PET-MAD-S 1.6 (machine-learned potential) run on Cd1 S1 (#186) finished: V/N = 25.4 A^3/atom [expt.: Cd1 S1 (F-43m): volume 24.81 Å³/atom (diffraction)]
PET-OMAD-S (machine-learned potential) run on chalcopyrite CuGaSe2 (I-42d) finished: V/N = 21.5 A^3/atom [expt.: volume 21.76 Å³/atom (293 K, diffraction)]
PBEsol run on cubic perovskite CaRuO3, under 2.5 GPa pressure finished: V/N = 11.4 A^3/atom [expt.: CaRuO3 (Pnma) at ambient pressure: volume 11.29 Å³/atom (diffraction)]
PET-OMat-S (machine-learned potential) run on Co2 Pt2 Si1 Sn3 (#6) finished: V/N = 17.7 A^3/atom
EAM (force field) run on Co1 Cu2 Ni2 (#166), -0.5% biaxial strain parallel to (0001) finished: V/N = 11.2 A^3/atom
PET-OMat-S (machine-learned potential) run on Pt2CuAl (P4/mmm) finished: V/N = 14.1 A^3/atom
WC run on rock-salt ScN (Fm-3m) finished: V/N = 11.2 A^3/atom [expt.: volume 10.94 Å³/atom (diffraction)]
SevenNet-0 (machine-learned potential) run on Hf1 N2 Ta1 (#187), under 2 GPa pressure finished: V/N = 11.1 A^3/atom
rev-vdW-DF2 run on NbCrN (P4/nmm), -1.5% biaxial strain in the (001) plane finished: V/N = 11.0 A^3/atom [expt.: unstrained NbCrN (P4/nmm): volume 11.36 Å³/atom (diffraction)]
PBEsol run on Ba1 Hf2 O6 Sr1 (#38) finished: V/N = 14.0 A^3/atom
PET-OMat-S (machine-learned potential) run on Al3 La3 N2 O6 (#8) finished: V/N = 15.3 A^3/atom
PBE+D3(BJ) run on HfTe2 (P-3m1), +1% biaxial strain in the (0001) plane finished: V/N = 29.1 A^3/atom
LDA run on β-BiI, +2.4% biaxial strain parallel to (100) finished: V/N = 39.2 A^3/atom [expt.: unstrained BiI (C2/m): volume 39.78 Å³/atom (diffraction)]
PBE run on K2ClBr (R-3m), +1.5% biaxial strain in the (0001) plane finished: V/N = 35.6 A^3/atom
PBE+D3(BJ) run on Au1 Cu3 O2 (#166), under 2.5 GPa pressure (remark: doubtful: it relaxed to a cell whose proportions differ from the given one's by over 8%) finished: V/N = 13.6 A^3/atom
PW91 run on zinc-blende ZnS, +2% uniaxial strain parallel to [111] finished: V/N = 20.7 A^3/atom [expt.: unstrained ZnS (F-43m): volume 19.84 Å³/atom (diffraction)]
MACE-MPA-0 (machine-learned potential) run on Mg1 Se2 Zn1 (#8) finished: V/N = 25.5 A^3/atom
PBE+U run on Sr3Ni2O5 (Cm) finished: V/N = 14.7 A^3/atom
PBE run on Fe3Ni3P4Cl4 (Imm2) (remark: not the ground state) finished: V/N = 16.0 A^3/atom
PBE run on Al1 Ru1 Ta1 Ti1 (#216), under 2 GPa pressure finished: V/N = 15.7 A^3/atom
rev-vdW-DF2 run on Ag1 Al1 Co1 (#107), +1.6% uniaxial strain parallel to [001] finished: V/N = 13.9 A^3/atom
PET-OMat-S (machine-learned potential) run on Gd1 In1 Pb1 (#194) finished: V/N = 28.5 A^3/atom
PBEsol run on Na3Ag3O2I2 (P-4m2), -1% biaxial strain in the (001) plane finished: V/N = 19.1 A^3/atom
PET-OMAD-S (machine-learned potential) run on Cd2 S1 Te1 (#156), +1.5% biaxial strain parallel to (0001) finished: V/N = 29.8 A^3/atom
GFN1-xTB (tight binding) run on Co1 Ni3 Si8 (#12), +1% uniaxial strain parallel to [010] finished: V/N = 14.6 A^3/atom
PBE+D3(BJ) run on B1 KF, +1.2% biaxial strain parallel to (111) finished: V/N = 19.3 A^3/atom [expt.: unstrained KF (Fm-3m): volume 19.11 Å³/atom (diffraction)]
SevenNet-l3i5 (machine-learned potential) run on Al3 As4 B1 (#160) finished: V/N = 21.3 A^3/atom
rSCAN run on Ba2 O9 Sr1 Ti3 (#99) finished: V/N = 12.6 A^3/atom
PBE run on Ir1 Si2 Ta1 (#31), +1.5% biaxial strain parallel to (001) finished: V/N = 14.8 A^3/atom
r2SCAN run on Ba2 Ge4 Ni5 (#12), -0.8% biaxial strain parallel to (010) finished: V/N = 18.9 A^3/atom
PET-OMat-S (machine-learned potential) run on Ba1 Cu1 O3 Pb1 (#44), under 2.5 GPa pressure finished: V/N = 16.2 A^3/atom
PBE run on Al1 Fe1 La2 O6 (#123), under 6 GPa pressure finished: V/N = 10.9 A^3/atom